Q: What does PET-OMat-S (machine-learned potential) give for Zr2Pt2Ga (C2/c)?
A: The mean atomic volume is 18 Å3/atom.

Task: estimate the r2SCAN result for Al1 C6 Ga7 (Pm, monoclinic).
Answer: mean atomic volume 12 Å3/atom

Task: estimate the r2SCAN result for gamma-Mg2GeO4.
Answer: mean atomic volume 10 Å3/atom
When Mg2GeO4 (Fd-3m) is measured, the volume is 10.01 Å³/atom (diffraction).

Q: What does r2SCAN give for Ag1 Au1 Pd1 Sn2 (P3m1, trigonal)?
A: The mean atomic volume is 21 Å3/atom.

Q: What does PBEsol give for Ba2 Bi2 Sr1 (P-3m1, trigonal)?
A: The mean atomic volume is 43 Å3/atom.

Q: What does r2SCAN give for Ga4SbAs3 (Amm2)?
A: The mean atomic volume is 26 Å3/atom.

Q: What does HSE12 give for Rh2 Sn1 Ti1 (Immm, orthorhombic)?
A: The mean atomic volume is 15 Å3/atom.

Q: What does PET-OMAD-S (machine-learned potential) give for Ba4 Se1 Te3 (Cmmm, orthorhombic)?
A: The mean atomic volume is 40 Å3/atom.

Q: What does PBEsol+D3 give for cubic BN?
A: The mean atomic volume is 6 Å3/atom.
Measurements on it find a volume of 5.91 Å³/atom (diffraction).

Q: What does HSE06 give for BaAu2SnSe4 (I222)?
A: The mean atomic volume is 30 Å3/atom.

Task: estimate the EAM (force field) result for Co1 Ta5 (Cmmm, orthorhombic).
Answer: mean atomic volume 17 Å3/atom

Q: What does r2SCAN+rVV10 give for Ca2AuP (Cm)?
A: The mean atomic volume is 26 Å3/atom.

Q: What does PBEsol give for Al7 Ce1 In1 Pd2 (Cm, monoclinic)?
A: The mean atomic volume is 18 Å3/atom.

Task: estimate the HSE06 result for Ga3 In2 Sb5 (I-4m2, tetragonal).
Answer: mean atomic volume 31 Å3/atom

Q: What does r2SCAN give for MgNiGa (P-62m)?
A: The mean atomic volume is 14 Å3/atom.

Q: What does r2SCAN give for Co1 Pd1 Ti1 Zr1 (P4mm, tetragonal)?
A: The mean atomic volume is 16 Å3/atom.

Q: What does HSE06 give for I4 In2 Sr1 (C2/m, monoclinic)?
A: The mean atomic volume is 46 Å3/atom.

Q: What does PBEsol give for Ge1 N2 Sn1 (Ima2, orthorhombic)?
A: The mean atomic volume is 14 Å3/atom.

Task: estimate the HSE06 result for Ge1 Sc2 Te4 (I-4m2, tetragonal).
Answer: mean atomic volume 29 Å3/atom

Q: What does HSE06 give for Rb2ZrBr6 (Fm-3m)?
A: The mean atomic volume is 36 Å3/atom.

Task: estimate the SOGGA11 result for Ca2 Hf1 O4 (Pbam, orthorhombic).
Answer: mean atomic volume 14 Å3/atom

Q: What does MACE-MPA-0+D3(BJ) (machine-learned potential) give for Hg2 Te3 Zn1 (Cmc21, orthorhombic)?
A: The mean atomic volume is 33 Å3/atom.

Q: What does PBEsol give for Fe16 Mn1 Pd6 V1 (Fmmm, orthorhombic) (remark: doubtful)?
A: The mean atomic volume is 12 Å3/atom.

Task: estimate the PET-OMat-S (machine-learned potential) result for Ga2STe2 (Cm).
Answer: mean atomic volume 30 Å3/atom